At the PW91 level, LiNbS3 in No. 148 shows a calculated widest gap near the Fermi level of 0.852 eV and a calculated gap between filled and empty levels of 0.852 eV.
At the EAM (force field) level, CuPt3Al12 in No. 229 shows a volume of 15.3 Å³/atom.
According to rev-vdW-DF2, the N_C defect in 3R graphite (C) (1/32 substitution) has a lattice constant a of 2.461 Å, a lattice constant c of 9.924 Å, a mean distance from the doped site to its 3 nearest neighbours of 1.409 Å and a change in volume per atom of -0.926 %.
According to PBE, the (11-20) face of ordered MgS0.5Se0.5 in No. 156 (6.2 Å slab) has a mean distance to the nearest neighbour of 2.438 Å, a distance between the film's outermost nuclei of 4.545 Å and a shortest distance between two atoms of 2.372 Å.
According to PBE, the (110) face of Li2SiO3 in No. 36 (4.6 Å slab) has an electron affinity of 2.46 eV.
According to PET-OMat-S (machine-learned potential), BaCuZnAs2 in No. 119 has a formation energy of -0.55 eV/atom.
According to r2SCAN, the (100) surface of Ga4AlAs5 in Imm2 (8.1 Å film) has an electron affinity of 3.94 eV.
At the optB88-vdW level, the (010) face of In3PAs2 in No. 44 (12.8 Å slab) shows an electron affinity of 4.45 eV.
According to PBEsol, the (100) face of CaPd2Si2 in No. 139 (8.3 Å slab) has a work function of 4.20 eV.
At the PBE level, the (100) face of NiFe in No. 12 (12.4 Å slab) shows a mean distance to the nearest neighbour of 2.480 Å, a distance between the film's outermost nuclei of 10.29 Å and a shortest distance between two atoms of 2.459 Å.
According to r2SCAN, LuScGeSiO7 in No. 1 has a volume of 12.5 Å³/atom.
At the optB86b-vdW level, the (001) face of TiAl in No. 12 (17.3 Å slab) (remark: doubtful: it includes the strain energy of another functional's geometry) shows a surface energy of 2.55 J/m2.
At the PBEsol level, the (11-20) face of ordered In0.5Al0.5P0.5As0.5 in No. 160 (6.2 Å slab) (remark: doubtful: it includes the strain energy of another functional's geometry) shows a surface energy of 0.71 J/m2.
According to PBEsol, a neutral C-on-Al antisite in Zr5Al2C3 in C2/m (30-atom cell, from the pure elements) has a formation energy of 3.33 eV.
According to r2SCAN, the (11-20) surface of IrPtAu2 in P-6m2 (4.1 Å film) has a surface energy of 1.62 J/m2.
According to revPBE, Pb substituting for Ti (site 2 of 2) in Ti2NbVO8 in P1 (1 in 6) (remark: doubtful: it includes the strain energy of another functional's geometry) has a substitution energy of 5.52 eV.
According to HSE06@PBE, the (0001) face of GaAlO3 in No. 148 (17.9 Å slab) has a calculated smallest direct gap of 5.297 eV. Experiment gives GaAlO3 (alloy, R-3c) a band gap of 6.45 eV (film, XPS energy-loss onset).
According to PBE+D3(BJ), an ultrathin sheet of AlBN2 has an ionization energy of 5.28 eV.
According to HSE06@PBE, the (100) face of ordered In0.5Ga0.5N in No. 31 (10.2 Å slab) has a calculated smallest direct gap of 1.655 eV. Experimentally, In0.5Ga0.5N (alloy, wurtzite, P63mc) has a band gap of 1.75 eV (film, 295 K, optical absorption).
According to PBE, Al substituting for Ge in Ge2SiN4 in I-42d (1 in 8) has a net spin moment of the cell of 0.999 μB and a largest spin moment on one atom of 0.063 μB.
At the PBE level, the neutral N_i defect in Hf4CN3 in No. 221 (32-atom host supercell, chemical potentials taken from the elemental phases) shows a formation energy of 3.18 eV.
At the PBEsol level, CoPt2Ni in No. 47 shows a density of states within about 0.2 eV of the Fermi level of 1.200 states/eV per atom, a mean Fermi velocity of 3.077 10⁵ m/s, a spin polarisation near the Fermi level of -55.37 % and a largest spin moment on one atom of 1.957 μB.
At the PBE+D3(BJ) level, an ultrathin sheet of ZrTi2SnS8 in No. 6 (thickness of 2 layers) shows an electron affinity of 5.92 eV.
At the PET-OMat-S+D3(BJ) (machine-learned potential) level, a sheet of W2Mo2S5Te3 in Cm (2 layers) shows a cleavage energy of 0.48 J/m2.